Q: What does LDA give for CCu3 (P6322)?
A: The formation energy is 0.6 eV/atom.

Task: estimate the r2SCAN result for TeZr3 (Pm-3m).
Answer: formation energy -0.4 eV/atom

Task: estimate the HSE06 result for CdHgTe7Zn5 (R3m).
Answer: formation energy -0.6 eV/atom

Task: estimate the PET-OMAD-S (machine-learned potential) result for NbTa2W2 (I4mm).
Answer: formation energy -0.1 eV/atom

Task: estimate the PET-OMAD-S (machine-learned potential) result for Ga3P3Se2Te4 (P-1).
Answer: formation energy 0.0 eV/atom

Task: estimate the optB88-vdW result for PdPtZnZr (Imm2) (remark: doubtful: it includes the strain energy of another functional's geometry).
Answer: formation energy -0.8 eV/atom

Task: estimate the PBEsol result for GaIr2SiSr2 (P4mm).
Answer: formation energy -0.6 eV/atom

Q: What does PET-OMAD-S (machine-learned potential) give for InPS (P21/m)?
A: The formation energy is -0.3 eV/atom.

Task: estimate the PBEsol result for Ca3O9Sc4 (R-3).
Answer: formation energy -3.3 eV/atom

Task: estimate the PBEsol result for Hg3SeTe5Zn3 (P3m1).
Answer: formation energy -0.3 eV/atom

Task: estimate the N12 result for ordered Ta0.5Nb0.5PO5 (Amm2) (remark: doubtful: it includes the strain energy of another functional's geometry).
Answer: formation energy -2.3 eV/atom

Task: estimate the r2SCAN result for HfSnTi2 (Cmcm).
Answer: formation energy -0.3 eV/atom

Q: What does r²SCAN+rVV10 give for AuRu2Y3 (P4/mmm)?
A: The formation energy is -0.6 eV/atom.

Q: What does PBEsol give for LiPtTlZr (F-43m)?
A: The formation energy is -0.6 eV/atom.

Q: What does r2SCAN give for LaZn (Imma)?
A: The formation energy is -0.3 eV/atom.
Experiment gives LaZn (Pm-3m) a formation enthalpy of -60 kJ/mol, or -0.311 eV per atom (give or take 0.053, at 298 K, by solution calorimetry in tin).

Task: estimate the LDA result for Li2MgSe4Sn (I-4).
Answer: formation energy -0.9 eV/atom

Q: What does r²SCAN-L give for ScMo2B6 (P6/mmm)?
A: The formation energy is -0.5 eV/atom.

Task: estimate the r2SCAN result for As2BeCdP2Sr4 (Pm).
Answer: formation energy -1.0 eV/atom

Task: estimate the r2SCAN result for Cu3N (Pm-3m).
Answer: formation energy 0.2 eV/atom
When it is measured, the formation enthalpy is 75 kJ/mol (298 K).

Task: estimate the MS0 result for AgScSe2 (P-421m).
Answer: formation energy -1.2 eV/atom

Q: What does HSE06 give for CrO2Sn (P63/mmc)?
A: The formation energy is -1.7 eV/atom.

Q: What does PET-OMat-S (machine-learned potential) give for AgInS2 (Pmn21)?
A: The formation energy is -0.4 eV/atom.

Q: What does PBEsol give for C6MoSi4Ti (Pmm2)?
A: The formation energy is 0.0 eV/atom.

Task: estimate the r2SCAN result for ordered AuIn0.5Ga0.5Te2 (I-42m).
Answer: formation energy -0.3 eV/atom